Ta2O5 (Pmmn, orthorhombic)
functional: r²SCAN+rVV10
mean atomic volume: 13.7 Å³ per atom
measured: Ta2O5 (Pmmm): volume 12.73 Å³/atom (diffraction)

HgSb2 (P-3m1, trigonal)
functional: r2SCAN meta-GGA
mean atomic volume: 29.8 Å³ per atom